Calculated properties

We ran DFT-r2SCAN on the (112) surface of Cu16Zn8SnGe7S32 (P-42m) (remark: may be polar) and found that its E_surf is 0.63 J m-2.
When tetragonal pentavanadium trisilicide is calculated with DFT-r2SCAN, the formation energy per atom is -0.62 eV/atom. As measured, V5Si3 (I4/mcm) has a formation enthalpy of -395 kJ/mol.
When IPdTe (No. 131) is calculated with DFT-r2SCAN, the volume is 30.4 Å³ per atom.
We ran the RPA on parting layers (on PBEsol's orbitals, with r²SCAN+rVV10's spacing and relaxation) on silver tin chloride (Ag₂SnCl₆) (No. 148) and found that its E_exf (RPA) is 11.3 meV/Å^2.
When ClO₈Pb₂Se₂V (No. 4) is calculated with DFT-HSE06, the calculated minimum vertical gap between the valence and conduction bands is 2.63 eV.
We ran DFT-r2SCAN on copper silicide (Cu₈Si) (No. 63) and found that its D_calc is 8.62 g/cm3, its E_compound − E_competing phases is 9 meV/atom, its E_coh is 4.02 eV/atom and its DOS at the Fermi level is 0.25 per eV per atom.
When the neutral N vacancy (V(N)) in scandium hafnium nitride (ScHf₂N₃) (No. 164) is calculated with DFT-r2SCAN, the total magnetic moment difference (cell with one vacancy minus perfect cell) is 0.00 Bohr magnetons.
When the (103) face of calcium copper silicide (CaCu₂Si₂) (No. 139) is calculated with r²SCAN+rVV10, the E_surf is 1.40 J m-2.
When yttrium molybdenum platinum phosphide (Y₁₅MoPt₁₆P₁₆) (No. 42) (spin-paired calculation) is calculated with DFT-r2SCAN, the formation energy per atom is -1.42 eV/atom.
When AsCaFMgO₄(100) (No. 15) is calculated with G₀W₀@r²SCAN, with the vacuum from r²SCAN, the E_vac − E_CBM (G0W0, most stable face) is 1.89 eV and the G0W0 ionization potential of the most stable surface is 9.67 eV.
We ran r²SCAN+rVV10 on hafnia(111) (No. 29) (remark: may be polar) and found that its E_surf is 1.91 J m-2.
We ran the study of adsorption in HSE06+D4 (starting from r²SCAN's structures) on the (101) surface of K3Au5In (Imma) and found that its ΔE_ads of H (HSE06-D4) is -0.59 eV.
When iron rhodium germanide (Fe₃Rh₄Ge) (No. 123) is calculated with DFT-r2SCAN, the G-modulus is 87 GPa and the modulus of elasticity in tension is 229 GPa.
When Dy2InSe (P63/mmc) is calculated with DFT-r2SCAN, the B0 is 69 GPa.
We ran r²SCAN+U, scaled to measurement on K₂MgMo₂O₈·2H₂O (No. 2) and found that its Eem(Mn²⁺) from r²SCAN+U is 1.69 eV.
When praseodymium copper sulfide (PrCuS₂) (No. 14) is calculated with DFT-r2SCAN, the volume is 20.3 Å³ per atom. Measurements on it find a volume of 20.10 Å³/atom (diffraction).
When zircon-type scandium vanadate is calculated with DFT-HSE06, the calculated electronic band gap is 4.17 eV. In experiments on ScVO4 (I41/amd), the optical gap is 3.49 eV (77 K, lowest band of the luminescence excitation spectrum).
We ran r²SCAN+rVV10 on the (210) face of protactinium manganese silicide (PaMnSi₂) (No. 62) and found that its E_surf is 1.77 J m-2.
When Ag2CdSiO4 (Pc) is calculated with DFT-r2SCAN, the volume is 14.1 Å³ per atom.
When FeSbTe (P21/c) is calculated with DFT-HSE06, the calculated minimum vertical gap between the valence and conduction bands is 1.06 eV and the calculated Eg (with SOC) is 0.74 eV.
We ran DFT-r2SCAN on indium hafnium nitride (In₂Hf₅N₃) (No. 166) and found that its D_calc is 12.33 g/cm3, its E_compound − E_competing phases is 16 meV/atom, its E_coh is 6.37 eV/atom and its DOS at the Fermi level is 0.34 per eV per atom.
We ran RPBE on iron copper germanide (Fe₂CuGe₂) (No. 51) (compare: mixture) and found that its V_RPBE is 13.84 Å³ per atom, its RPBE enthalpy of formation ΔHf at 0 K is -0.063 eV/atom and its largest atomic magnetic moment calculated with the RPBE functional is 1.76 Bohr magnetons. In the lab, it shows a volume of 13.39 Å³/atom (diffraction).
When the (100) face of Cu₇Al intermetallic (No. 225) (slab: large) is calculated with the study of adsorption in BEEF-vdW (on RPBE's structures), the BEEF-vdW ensemble uncertainty in the S adsorption energy is 0.18 eV.
We ran r²SCAN+D4 on the (101̄7) face of lithium hafnium iodide (Li₂HfI₆) (No. 148) and found that its E_surf is 0.12 J m-2.